According to PET-OMat-S (machine-learned potential), NiCoGeSi (Pm, monoclinic) has a cell volume per atom of 12.7 Å3/atom.
According to PBEsol+D3(BJ), magnesium selenate (MgSeO4) (Cmcm, orthorhombic) (+1.5% isotropic strain within the (001) plane) has a cell volume per atom of 12.1 Å3/atom.
At the rSCAN level, TaTiSi4 (C2/m, monoclinic) (+1% isotropic strain within the (001) plane) shows a cell volume per atom of 14.7 Å3/atom.
According to DFT-PBE, B2 nickel monoaluminide (Pm-3m, cubic) has a cell volume per atom of 12.1 Å3/atom. In the lab, it shows a volume of 11.96 Å³/atom (diffraction).